Ti$_3$BC$_2$ (I4/mmm, #139) (16 GPa) was studied in PET-OMat-S (machine-learned potential), where its mean atomic volume equals 10.0 Å³/atom.
In experiments on unstrained Ni3Fe (Pm-3m), the volume is 11.14 Å³/atom (diffraction). Within EAM (force field), Ni$_3$Fe (Pmmn, #59) ((001) biaxial strain, ε = +3%) is found to have a mean atomic volume of 11.0 Å³/atom.
Within r2SCAN meta-GGA, ordered In$_{0.5}$Ga$_{0.5}$AlSe$_3$ (Cm, #8) ((001) biaxial strain, ε = -1.2%) is found to have a mean atomic volume of 27.8 Å³/atom.
Measurements on HfCo2 (Fd-3m) at ambient pressure find a volume of 13.68 Å³/atom (diffraction). Within DFT-LDA, HfCo$_2$ (Fd-3m, #227) (12 GPa) is found to have a mean atomic volume of 12.0 Å³/atom.